Computed values

1. Ba2MnMoO6 [Fm-3m, No. 225], under biaxial strain of +4.5% in the (001) plane, other dimensions fixed: HSE06 highest spin moment of any atom 4.530 Bohr magnetons; vs measured: unstrained Ba2MnMoO6 (Fm-3m): ordered moment = 3.87 μB (for Mn, 1.5 K, neutron powder diffraction)